formula	symmetry	method	cell volume per atom [Å³/atom]	experiment
tetragonal PbTiO₃	P4mm, tetragonal	PET-MAD-S 1.6 (machine-learned potential)	13.1	volume 12.62 Å³/atom (298 K, diffraction)